First-principles data

r²SCAN predicts that orthorhombic ordered Cs₁.₇₅Rb₀.₂₅SnBr₁.₅Cl₄.₅ (space group Cmm2, #35) has a V/N of 33.0 Å3/atom.
r²SCAN gives orthorhombic cesium iridium tantalum oxide (CsIrTaO₆) (space group Imma, #74) a V/N of 15.4 Å3/atom.
r²SCANh gives triclinic calcium copper tungsten oxide (Ca₂CuWO₆) (space group P1̄, #2) a V/N of 11.6 Å3/atom.
r²SCAN gives tetragonal Fe-Co compound Fe₂Co (space group I4/mmm, #139) a V/N of 11.5 Å3/atom.
r²SCAN gives rhombohedral potassium palladium selenide (KPdSe₂) (space group R3̄m, #166) a V/N of 30.1 Å3/atom.
r²SCAN+rVV10 predicts that monoclinic Ta₁₀Sb₅As₂I (space group Pm, #6) has a V/N of 20.2 Å3/atom.
r²SCAN gives PbSc3Te6 (space group C2/m) a V/N of 34.4 Å3/atom.
r²SCAN predicts that rhombohedral PtI₂ (platinum(II) iodide) (space group R3̄, #148) has a V/N of 35.1 Å3/atom.
GGA-PBEsol predicts that orthorhombic lanthanum aluminum nitride (LaAlN₂) (space group P2₁2₁2₁, #19) has a V/N of 14.5 Å3/atom.
r²SCAN gives trigonal scandium aluminum nitride (ScAl₅N₅) (space group P3m1, #156) a V/N of 11.4 Å3/atom.
HSE06 gives monoclinic IrSiS (space group P2₁/c, #14) a V/N of 15.7 Å3/atom.
r²SCAN0 predicts that monoclinic K₂Ba₂TeO₆ (space group C2/c, #15) has a V/N of 17.0 Å3/atom.
r²SCAN+rVV10 predicts that triclinic LiW₂O₄Br₅ (space group P1̄, #2) has a V/N of 22.2 Å3/atom.
r²SCAN gives orthorhombic MgAl₂GeN₄ (space group Pmn2₁, #31) a V/N of 11.0 Å3/atom.
r²SCAN gives tetragonal Ca-Zr-Ir compound Ca₁₃Zr₂Ir₂ (space group I4/mmm, #139) a V/N of 36.9 Å3/atom.
r²SCAN gives cubic Na₁₂Mg₈GeTe₁₂ (space group Im3̄, #204) a V/N of 29.6 Å3/atom.
r²SCAN predicts that cubic scandium niobium nitride (ScNb₃N₃) (space group Pm3̄m, #221) has a V/N of 12.0 Å3/atom.
r²SCAN+rVV10 predicts that rhombohedral InGeTe (space group R3̄m, #166) has a V/N of 31.1 Å3/atom.
r²SCAN+rVV10 gives triclinic magnesium cadmium bismuth antimonide (MgCdBiSb₃) (space group P1, #1) a V/N of 31.4 Å3/atom.
r²SCAN+rVV10 gives cubic cesium hafnium selenide (Cs₄HfSe₄) (space group P4̄3n, #218) a V/N of 42.1 Å3/atom.
r²SCAN predicts that orthorhombic CuGe₂O₅ (space group Pmma, #51) has a V/N of 13.1 Å3/atom.
optB86b-vdW gives rhombohedral Sb (space group R-3m) a V/N of 31.0 Å3/atom. In the lab, it shows a volume of 29.96 Å³/atom (4 K, diffraction).
r²SCAN+U predicts that orthorhombic ruthenium tungsten oxide (RuWO₄) (space group Pnc2, #30) has a V/N of 10.6 Å3/atom.
r²SCAN predicts that hexagonal Mg-Ir-Ag compound Mg₂IrAg (space group P6₃/mmc, #194) has a V/N of 17.6 Å3/atom.
r²SCAN predicts that orthorhombic Li₅Zn₂Ni₃In₅O₁₅ (space group Cmcm, #63) has a V/N of 10.4 Å3/atom.
r²SCAN gives karrooite (magnesium dititanate) a V/N of 11.3 Å3/atom. In the lab, it shows a volume of 11.37 Å³/atom (diffraction).
r²SCAN predicts that cubic Sc-Fe-Co compound ScFeCo₂ (space group Fm3̄m, #225) has a V/N of 13.2 Å3/atom.
r²SCAN+U gives orthorhombic aluminum iridium vanadium oxide (AlIr₅V₆O₂₄) (space group Imm2, #44) a V/N of 12.1 Å3/atom.
r²SCAN predicts that orthorhombic sodium copper oxide (NaCu₃O₂) (space group Ibam, #72) has a V/N of 12.7 Å3/atom.
r²SCAN+rVV10 predicts that rhombohedral In₄C₆Te₅ (space group R3m, #160) has a V/N of 24.8 Å3/atom.
r²SCAN gives hexagonal lutetium thorium tin boride (Lu₂Th₃Sn₃B) (space group P6₃/mcm, #193) a V/N of 26.6 Å3/atom.
r²SCAN+rVV10 predicts that tetragonal NaHg₂GaPo₄ (space group I4̄2m, #121) has a V/N of 37.3 Å3/atom.